Computed values

When orthorhombic Hf2Nb3RuN6 in Amm2 is calculated with r2SCAN, the cell volume per atom is 11.1 Å^3/atom.

We ran PBEsol on Ga2SeS in P2/m (+0.5% uniaxial strain along [010]) and found that its cell volume per atom is 21.1 Å^3/atom.

When monoclinic Nb10V in C2/m is calculated with r2SCAN, the cell volume per atom is 17.6 Å^3/atom.

We ran PET-OMat-S (machine-learned potential) on tetragonal In2Ag2Sn3 in I4/mmm and found that its cell volume per atom is 24.5 Å^3/atom.

When hexagonal Fe2GaC in P-6m2 ((10-10) in-plane biaxial strain of -2%) is calculated with r2SCAN (remark: doubtful), the cell volume per atom is 10.3 Å^3/atom.

Measurements on unstrained HfCoGa2 (I4mm) find a volume of 15.17 Å³/atom (diffraction). We ran PBEsol on orthorhombic HfCoGa2 in Cmcm ((100) in-plane biaxial strain of +2%) and found that its cell volume per atom is 15.0 Å^3/atom.

When orthorhombic Sc2CoAgAl4 in Amm2 is calculated with PBEsol, the cell volume per atom is 16.7 Å^3/atom.

We ran MACE-MPA-0 (machine-learned potential) on orthorhombic Mg3MnO4 in Pmmm and found that its cell volume per atom is 10.3 Å^3/atom.

Experimentally, MgO (Fm-3m) has a volume of 9.34 Å³/atom (300 K, diffraction). When rhombohedral MgO in R3m is calculated with revTPSS, the cell volume per atom is 12.0 Å^3/atom.

When cubic Ag4TeO4S in P2_13 (under 20 GPa) is calculated with r2SCAN, the cell volume per atom is 13.5 Å^3/atom.

We ran N12 on chalcopyrite-type ZnSiP2 ((110) in-plane biaxial strain of -0.8%) and found that its cell volume per atom is 18.2 Å^3/atom.

When tetragonal La2Y2In2O in I4/mmm is calculated with optB86b-vdW, the cell volume per atom is 26.8 Å^3/atom.

When trigonal ZrSn2S6 in P-31m is calculated with vdW-DF2, the cell volume per atom is 25.8 Å^3/atom.

When Hf4ZrN4 in I4/m is calculated with optB88-vdW, the cell volume per atom is 13.0 Å^3/atom.

In experiments on unstrained Ru (P63/mmc), the volume is 13.55 Å³/atom (diffraction). We ran r2SCAN on Ru ((0001) in-plane biaxial strain of -1.6%) and found that its cell volume per atom is 13.2 Å^3/atom.

We ran PBEsol on Pb2AsP in Amm2 and found that its cell volume per atom is 25.6 Å^3/atom.

Experiment gives CuNbO3 (C2/m) a volume of 13.54 Å³/atom (diffraction). When CuNbO3 in C2/m is calculated with r2SCAN, the cell volume per atom is 13.7 Å^3/atom.

When tetragonal CoGe2 in I4/mmm is calculated with WC, the cell volume per atom is 14.1 Å^3/atom.

When rhombohedral ScTi2NiO6 in R3 is calculated with r2SCAN, the cell volume per atom is 10.6 Å^3/atom.

We ran PBEsol on Pb2Cd2SnSe5 in R3m and found that its cell volume per atom is 25.5 Å^3/atom.

We ran PBEsol on tetragonal Nb2IrGe2 in P4/mbm and found that its cell volume per atom is 15.8 Å^3/atom.

When rhombohedral Ga4AlP5 in R3m is calculated with PET-OMAD-S+D3(BJ) (machine-learned potential), the cell volume per atom is 19.6 Å^3/atom.

Measurements on SrTiO3 (Pm-3m) find a volume of 11.91 Å³/atom (diffraction). We ran LDA on cubic SrTiO3 and found that its cell volume per atom is 11.5 Å^3/atom.

When Cs3RbSn4Bi4 in Cm (-1.5% uniaxial strain along [001]) is calculated with PBEsol, the cell volume per atom is 41.4 Å^3/atom.

We ran PET-OMat-S (machine-learned potential) on orthorhombic Ta2MoO8 in Cmm2 (under 5 GPa) and found that its cell volume per atom is 13.8 Å^3/atom.

We ran PBEsol on MgTa2S4 in Imm2 (at 8 GPa) and found that its cell volume per atom is 16.8 Å^3/atom.

We ran WC on B2 CoSi ((001) in-plane biaxial strain of -4.5%) and found that its cell volume per atom is 10.5 Å^3/atom.

We ran r2SCAN on tetragonal YCo2P2 in P4/nmm and found that its cell volume per atom is 13.7 Å^3/atom.

Measurements on NbS (P63/mmc) find a volume of 15.42 Å³/atom (diffraction). We ran r2SCAN on NiAs-type NbS and found that its cell volume per atom is 15.6 Å^3/atom.

We ran MACE-MPA-0 (machine-learned potential) on tetragonal PtNi2Ga in I-4m2 (under 5 GPa) and found that its cell volume per atom is 12.5 Å^3/atom.

When monoclinic Ti4Ru6Bi2SbAs in Cm ((001) in-plane biaxial strain of -3%) is calculated with r2SCAN, the cell volume per atom is 16.4 Å^3/atom.

In experiments on unstrained SiO2 (P3121), the volume is 12.56 Å³/atom (diffraction). When SiO2 in P6322 (-1% uniaxial strain along [1-100]) is calculated with Vashishta (force field), the cell volume per atom is 15.0 Å^3/atom.